[SevenNet-0 (machine-learned potential)] Pd3V (R-3m): V/N = 14.9 Å^3/atom; vs measured: Pd3V (I4/mmm): volume = 14.34 Å³/atom (diffraction)
[DFT (r2SCAN)] MgKPCl6 (P312) (remark: doubtful): hole effective mass (harmonic mean over directions) = 6.653 m₀
[PET-MAD-S 1.6 (machine-learned potential)] TiCu2Ag2Te4 (I-42m), +1.5% biaxial strain in (001), no Poisson relaxation: elastic strain energy = 3.540 meV/atom, average of the two in-plane principal stresses (tension taken as positive) = 1.365 GPa
[DFT (LDA)] trigonal Se (P3121), at 4 GPa: V/N = 21.0 Å^3/atom; vs measured: Se (P3221) at ambient pressure: volume = 27.10 Å³/atom (diffraction)
[DFT (r2SCAN)] GaSc5N6 (P2/m) (remark: without LO-TO splitting): ω_max(Γ) = 678 cm^-1
[PET-MAD-S 1.6 (machine-learned potential)] GaScN2 (P3m1), -3% uniaxial deformation along [1-100] (remark: without LO-TO splitting): ω_max(Γ) = 654 cm^-1
[DFT (r2SCAN)] Ge3N4 (P31c), -1.2% uniaxial strain along [11-20]: average lateral strain = 0.326 %
[MGGAC] HgSrAsH (P3m1): calculated energy gap = 1.05 eV
[hybrid DFT (HSE06)] SnGe2Si2 (R3m): V/N = 24.0 Å^3/atom
[EV93] PtNaPS2O2 (Ima2) (remark: doubtful): average electron effective mass = 1.81 m₀
[r2SCAN50] Na2ThAu2Te4 (C2/m): calculated energy gap = 3.24 eV
[HSE12+SOC] YRh (P21/m): V/N = 20.8 Å^3/atom; vs measured: YRh (Pm-3m): volume = 19.77 Å³/atom (diffraction)
[HSEsol] Pb2SeTe (R-3m): calculated energy gap = 0.77 eV; vs measured: PbSe0.5Te0.5 (alloy, Fm-3m): band gap = 0.3 eV (300 K, optical gap)
[DFT (PBEsol)] InSc6YN8 (Cmmm): lowest optical phonon frequency at Γ (imaginary shown as negative) = 130.1 cm^-1, lattice thermal conductivity at 300 K, averaged over x, y and z = 10.29 W/m·K, lattice thermal conductivity (κxx + κyy + κzz)/3 at 300 K with one isotope per element = 10.29 W/m·K
[rVV10] SnIn2Si3O11 (P1): lowest optical phonon frequency at Γ (imaginary shown as negative) = 76.17 cm^-1
[vdW-DF-C09] SrCaSb (I4/mmm), at 2 GPa: lowest optical phonon frequency at Γ (imaginary shown as negative) = 63.65 cm^-1